How well do first-principles methods describe K3Nb(O2)4 (I-42m)?

Highest zone-center phonon (calculated without LO-TO splitting)
- calculated, PBE: 882.5 cm⁻¹
- calculated, r2SCAN: 911 cm⁻¹
- calculated, PBEsol: 911.1 cm⁻¹
- measured: 840 cm⁻¹ (powder, room-temperature Raman)

Lattice constant c
- calculated, r2SCAN: 7.752 Å
- calculated, PBEsol: 7.768 Å
- calculated, PBE: 8.067 Å
- measured: 7.88 Å (K3CrO8 type)

Lattice constant a
- calculated, PBE: 6.899 Å
- calculated, r2SCAN: 6.815 Å
- calculated, PBEsol: 6.792 Å
- measured: 6.79 Å (K3CrO8 type)
- measured: 6.803 Å (powder X-ray diffraction)